Calculated properties

formula & space group & system & theory & remark & result & lab value \\
\hline
cubic LiCuAl2 & Fm-3m & in the LiPdAl2 lattice & PBEsol & - & mean distance to the nearest neighbour 2.619 Å; mean distance from the Cu site to its 8 nearest neighbours 2.619 Å & - \\
TaW2Mo2 & Fmm2 & +1.5% shear strain between [001] and [100] & PBE & - & mean distance to the nearest neighbour 2.725 Å; shortest distance from W to its first shell of neighbours 2.723 Å; longest distance from W to its first shell of neighbours 3.248 Å & - \\
monoclinic BaHfGe2Cl & Cc & uniaxial ε_[100] = +2.4%, ε_⊥ = 0 & r2SCAN & - & mean distance to the nearest neighbour 2.713 Å; shortest distance from Cl to its first shell of neighbours 2.638 Å; longest distance from Cl to its first shell of neighbours 2.655 Å & - \\
BiSb3Se4Te2 & - & sheet, -0.8% biaxial strain in its plane & PBE & - & mean distance to the nearest neighbour 2.853 Å; height between the outermost atoms 7.305 Å; shortest distance from Sb to its first shell of neighbours 2.716 Å; longest distance from Sb to its first shell of neighbours 3.141 Å & - \\
rhombohedral cobalt trifluoride (CoF3) & R-3c & - & PBE & doubtful & mean distance to the nearest neighbour 1.893 Å; lattice constant a 5.022 Å; lattice constant c 13.02 Å; mean distance from the Co site to its 6 nearest neighbours 1.893 Å & a = 5.035, c = 13.223 Å (295 K, time-of-flight neutron powder diffraction) \\
Pb3CdSeTe3 & Amm2 & +2.4% shear strain between [010] and [100] & PBEsol & - & mean distance to the nearest neighbour 2.914 Å; shortest distance from Te to its first shell of neighbours 2.881 Å; longest distance from Te to its first shell of neighbours 3.393 Å & - \\
PdMn & P4/mmm & on the lattice of NiMn & PBE & - & mean distance to the nearest neighbour 2.529 Å; mean distance from the Pd site to its 8 nearest neighbours 2.529 Å & - \\
orthorhombic ZrSi2C2Sn & Imm2 & in the GeSi2C2Sn lattice & PBEsol & - & mean distance to the nearest neighbour 2.012 Å; mean distance from the Zr site to its 2 nearest neighbours 2.558 Å & - \\
trigonal zirconium silicate (ZrSiO4) & P321 & in the GeSiO4 lattice & PBEsol & - & mean distance to the nearest neighbour 1.715 Å; mean distance from the Zr site to its 4 nearest neighbours 1.901 Å & - \\
trigonal InGa2AlS4 & P3m1 & in the InGa2AlSe4 lattice & PBE+D3(BJ) & - & mean distance to the nearest neighbour 2.442 Å; mean distance from the S site to its 3 nearest neighbours 2.442 Å & - \\
cubic Sn2HfTiO6 & Fm-3m & in the Pb2HfTiO6 lattice & PBEsol & - & mean distance to the nearest neighbour 2.143 Å; mean distance from the Sn site to its 12 nearest neighbours 2.844 Å & - \\
tetragonal W3MoO12 & P4mm & under biaxial strain of +1.5% in the (001) plane, other dimensions fixed & PBEsol & - & mean distance to the nearest neighbour 1.841 Å; shortest distance from Mo to its first shell of neighbours 1.739 Å; longest distance from Mo to its first shell of neighbours 1.918 Å & - \\
GeSnSSe3 & - & 2D slab, in the TiSnSSe3 lattice & PBE & - & mean distance to the nearest neighbour 2.582 Å; height between the outermost atoms 3.181 Å; mean distance from the Ge site to its 6 nearest neighbours 2.574 Å & - \\
WO3 & P-421m & - & PBE & doubtful & mean distance to the nearest neighbour 1.810 Å & - \\
SnTe & Fm-3m & on the lattice of GeTe & PBE & - & mean distance to the nearest neighbour 3.000 Å; mean distance from the Sn site to its 6 nearest neighbours 3.000 Å & - \\
ZrWTi2N4 & P-3m1 & +2.25% shear strain between [1-100] and [11-20] & PBEsol & - & mean distance to the nearest neighbour 2.149 Å; shortest distance from W to its first shell of neighbours 2.191 Å; longest distance from W to its first shell of neighbours 2.195 Å & - \\
NiCuAl2 & P4/mmm & +1% biaxial strain in the (100) plane, other dimensions held & PBEsol & - & mean distance to the nearest neighbour 2.512 Å; shortest distance from Cu to its first shell of neighbours 2.574 Å; longest distance from Cu to its first shell of neighbours 2.973 Å & - \\
trigonal HfTaC & P3m1 & in the TiTaC lattice & PBE & - & mean distance to the nearest neighbour 2.173 Å; mean distance from the Hf site to its 3 nearest neighbours 2.214 Å & - \\
hexagonal tantalum nitride (TaN) & P63/mmc & in the MoN lattice & PBEsol & - & mean distance to the nearest neighbour 2.159 Å; mean distance from the Ta site to its 6 nearest neighbours 2.159 Å & - \\
Ta4MoS10 & - & 2D slab, +1.6% in-plane biaxial strain & PBE & - & mean distance to the nearest neighbour 2.471 Å; height between the outermost atoms 3.127 Å; shortest distance from S to its first shell of neighbours 2.438 Å; longest distance from S to its first shell of neighbours 2.514 Å & - \\
V2O5 & Pmm2 & on the lattice of Ta2O5 & PBEsol & doubtful: a control may not isolate what it is meant to, or may not be quite as described & mean distance to the nearest neighbour 1.813 Å; mean distance from the V site to its first shell of neighbours 2.022 Å & - \\
orthorhombic SrHfBi2Sb2 & Aem2 & under biaxial strain of +3% in the (100) plane, other dimensions fixed & PBEsol & - & mean distance to the nearest neighbour 3.086 Å; shortest distance from Sr to its first shell of neighbours 3.423 Å; longest distance from Sr to its first shell of neighbours 3.646 Å & - \\
GaBNP & R3m & on the lattice of AlBNP & PBE+D3(BJ) & - & mean distance to the nearest neighbour 1.753 Å; mean distance from the Ga site to its 3 nearest neighbours 1.950 Å & - \\
Pt10PbSnSi2 & Pmmm & +5.4% shear strain between [100] and [010] & PBEsol & - & mean distance to the nearest neighbour 2.518 Å; shortest distance from Pb to its first shell of neighbours 2.821 Å; longest distance from Pb to its first shell of neighbours 2.977 Å & - \\